Calculated properties

Q: What does DD-RSH-CAM give for InGaSe2I2 (space group No. 1)?
A: The computed band gap is 2.51 eV.

Task: estimate the rVV10 result for VWS4 (space group No. 38) (at the lattice parameters of NbWS4).
Answer: computed band gap 0.00 eV

Task: estimate the DD-PBE0 result for Cs2SrCdCl6 (space group No. 225).
Answer: computed band gap 7.42 eV

Task: estimate the mTASK result for Ba4RhAsBrCl (space group No. 10) (+2% strain along the [010] axis, no transverse cell relaxation).
Answer: computed band gap 1.90 eV

Task: estimate the HISS+SOC result for InCu3 (space group No. 187).
Answer: computed band gap 0.00 eV

Q: What does DFT-PBEsol give for HfNb2 (space group No. 65) (at the lattice parameters of TaNb2)?
A: The computed band gap is 0.00 eV.

Task: estimate the HSE03 result for MoNiGa (space group No. 189).
Answer: computed band gap 0.00 eV

Q: What does DFT-HSE06 give for Be2SnSiAs4 (space group I-4) (-1.6% biaxial strain in the (110) plane)?
A: The computed band gap is 1.20 eV.

Q: What does DFT-HSE06 give for Y2LuAlO6 (space group No. 148)?
A: The computed band gap is 5.86 eV.

Task: estimate the DFT-r2SCAN result for Ta2Nb3W (space group R-3m).
Answer: computed band gap 0.00 eV

Q: What does DFT (LDA) give for Ac2PH2Br (space group No. 164)?
A: The computed band gap is 1.19 eV.

Q: What does N12-SX give for InAlSe3 (space group No. 155) (at the lattice parameters of InAlS3)?
A: The computed band gap is 2.01 eV.

Q: What does DFT-HSE06 give for Cu2TiSe3 (space group No. 12) (at the lattice parameters of Cu2HfSe3)?
A: The computed band gap is 1.04 eV.

Q: What does DFT-HSE06 give for Ag2Ru5 (space group No. 139)?
A: The computed band gap is 0.00 eV.

Task: estimate the DFT-r2SCAN result for Cd3HgZn2Te6 (space group No. 8) (+2% equibiaxial strain in (100)).
Answer: computed band gap 0.84 eV

Q: What does DD-r2SCANH give for LiNbO3-type ZnSnO3 (+4.5% strain along the [1-100] axis, no transverse cell relaxation)?
A: The computed band gap is 3.60 eV.
Measurements on unstrained ZnSnO3 (R3c) find a band gap of 3.4 eV.

Task: estimate the DFT-PBEsol result for Ti3Ni2Zn3 (space group No. 189) (at the lattice parameters of Ti3Ni2Au3).
Answer: computed band gap 0.00 eV

Task: estimate the WC result for BaSrZn2SiGa (space group No. 156) (at the lattice parameters of BaSrZn2SiSn).
Answer: computed band gap 0.00 eV

Task: estimate the HISS+SOC result for Bi2OS2 (space group Ibam) (remark: doubtful: the k-points may have missed a band edge, or a crossing of bands).
Answer: computed band gap 1.80 eV
When Bi2OS2 (tetragonal layered, CeOBiS2 type, P4/nmm) is measured, the band gap is 0.99 eV (powder, diffuse reflectance).

Q: What does SG4 give for CaMgRh2N2 (space group No. 123)?
A: The computed band gap is 0.00 eV.

Q: What does DFT-HSE06 give for ordered Mg0.5Zn0.5Se (space group No. 8)?
A: The computed band gap is 2.91 eV.

Task: estimate the DFT-HSE06 result for Zr4CN (space group No. 65) (under biaxial strain of +2% in the (010) plane, other dimensions fixed).
Answer: computed band gap 0.00 eV

Q: What does DFT-HSE06 give for HfPdCuIn (space group F-43m) (+4.5% biaxial strain in the (110) plane)?
A: The computed band gap is 0.00 eV.

Task: estimate the DFT-PBEsol result for In4AsPSb2 (space group No. 82) (uniaxially strained by +1% along [001]).
Answer: computed band gap 0.00 eV